First-principles data

With PW91, we obtain for SnHfO<sub>4</sub> (space group P2<sub>1</sub>/c, No. 14) an energy per atom referenced to the P-4m2 structure of -28.59 meV atom⁻¹.

Calculations on Ag<sub>5</sub>As (space group R32, No. 155) (-1.6% biaxial strain in the (0001) plane) with PBE+D3 (remark: doubtful: it includes the strain energy of another functional's geometry) yield an energy difference ΔE with respect to the unstrained lattice of 6.583 meV atom⁻¹.

Calculations on Cs2SnI6 (space group Fm-3m) with HSE yield a calculated band gap E<sub>g</sub> of 0.74 eV.

Calculations on AlB2-type NbB<sub>2</sub> (at 10 GPa) with GGA-PBE yield a cell parameter a of 3.078 Å, a c-axis lattice parameter of 3.280 Å, a mass density of 7.065 g/cm^3, a mean NN distance of 1.991 Å, a min. Nb–1NN distance of 2.418 Å and a longest Nb bond length in the first coordination shell of 2.418 Å. Experiment gives NbB2 (hexagonal, P6/mmm) at ambient pressure a = 3.086 Å and a density of 6.98 g/cm³.

Calculations on Zr<sub>3</sub>HfN<sub>4</sub> (space group P4/mmm, No. 123) (+1.2% biaxial strain in the (001) plane) with PET-MAD-S 1.6 (machine-learned potential) yield an energy difference ΔE with respect to the unstrained lattice of 5.546 meV atom⁻¹ and an average of the two in-plane principal stresses (tension taken as positive) of 5.970 GPa.

Calculations on NbAs (space group I4<sub>1</sub>md, No. 109) with GGA-PBEsol yield a B<sub>0</sub> of 178 GPa. Measurements on it find a bulk modulus of 180 GPa (tetragonal, high-pressure XRD).

Calculations on GaIn<sub>6</sub>P<sub>7</sub> (space group R3m, No. 160) with SevenNet-0 (machine-learned potential) yield a B<sub>0</sub> of 58 GPa.

With PET-OMat-S (machine-learned potential), we obtain for Sn<sub>2</sub>Cu<sub>3</sub>Ni<sub>3</sub> (space group Pm, No. 6) a volume per atom of 13.6 Å^3/atom.

Calculations on ZnTe (space group F-43m) (+0.8% biaxial strain in the (001) plane) with r²SCAN yield a volume per atom of 28.8 Å^3/atom. In experiments on unstrained ZnTe (F-43m), the volume is 28.22 Å³/atom (diffraction).

With HSE06@PBE, we obtain for SnCs<sub>2</sub>Br<sub>2</sub>I<sub>4</sub> (space group Imm2, No. 44) (+0.8% uniaxial strain along [001]) a calculated band gap E<sub>g</sub> of 1.25 eV. As measured, SnCs2Br2I4 (alloy, Fm-3m) has a band gap of 1.4 eV (film, from diffuse reflectance spectra).

Calculations on H<sub>2</sub>CdSiO<sub>4</sub> (space group Pm, No. 6) with HSE yield a calculated band gap E<sub>g</sub> of 4.06 eV.

With GGA-PBEsol, we obtain for BiSn (space group I-4m2, No. 119) (+3.6% biaxial strain in the (100) plane) (remark: doubtful) an energy difference ΔE with respect to the unstrained lattice of 4.980 meV atom⁻¹.

With LDA, we obtain for Ti<sub>2</sub>LuCsO<sub>6</sub> (space group Amm2, No. 38) (at 6 GPa) a calculated minimum vertical band gap of 2.728 eV.

Calculations on Al<sub>2</sub>AsSb (space group P3m1, No. 156) with HSE06@PBE yield a calculated minimum vertical band gap of 1.068 eV.

With GGA-PBE, we obtain for PbSi<sub>3</sub>C<sub>2</sub>Ge<sub>2</sub> (space group Cmm2, No. 35) (-2% uniaxial strain along [001]) an electronic DOS in a window of about ±0.2 eV centered on the Fermi energy of 0.315 states/eV per atom, an energy difference ΔE with respect to the unstrained lattice of 1.942 meV atom⁻¹ and a uniaxial tensile stress (negative in compression) of -1.742 GPa.

With GW (G0W0@PBE), we obtain for Ba<sub>2</sub>STe (space group R-3m, No. 166) a calculated minimum vertical band gap of 3.090 eV.

Calculations on Hf<sub>3</sub>S<sub>4</sub>Se<sub>2</sub> (space group P-3m1, No. 164) (+2% biaxial strain in the (0001) plane) with LDA yield an energy difference ΔE with respect to the unstrained lattice of 6.855 meV atom⁻¹ and an average of the two in-plane principal stresses (tension taken as positive) of 2.804 GPa.

With GGA-PBE, we obtain for ZnPbS<sub>2</sub> (space group P3m1, No. 156) a harmonic mean of the directional hole effective masses of 0.623 mₑ.

With WC, we obtain for Pt<sub>3</sub>Pd<sub>2</sub>RuSi<sub>3</sub> (space group Amm2, No. 38) an electronic DOS in a window of about ±0.2 eV centered on the Fermi energy of 0.453 states/eV per atom.

With PET-OMat-S (machine-learned potential), we obtain for In<sub>3</sub>PAs<sub>2</sub> (space group Imm2, No. 44) (remark: without LO-TO splitting) a highest Γ-point phonon frequency of 292 cm⁻¹.

With GGA-PBEsol, we obtain for ZnNi (space group P4/mmm, No. 123) (on the lattice of PdZn) a B<sub>0</sub> of 63 GPa.

Calculations on alpha-HgI<sub>2</sub> (+2.4% biaxial strain in the (001) plane) with PBE+D3(BJ) (remark: without LO-TO splitting) yield a highest Γ-point phonon frequency of 126 cm⁻¹. As measured, unstrained HgI2 (red, P42/nmc) has a highest zone-centre phonon of 144 cm⁻¹ (single crystal, B1g mode; some weaker modes not observed, Raman).

Calculations on GeCO<sub>4</sub> (space group F-43m, No. 216) with GGA-PBE yield a calculated band gap E<sub>g</sub> of 3.15 eV.

With GGA-PBEsol, we obtain for TiNbSi4 (space group Amm2) (-1.5% uniaxial strain along [001]) a longest Ti bond length in the first coordination shell of 2.748 Å and a mean transverse strain ε<sub>trans</sub> of 0.313 %.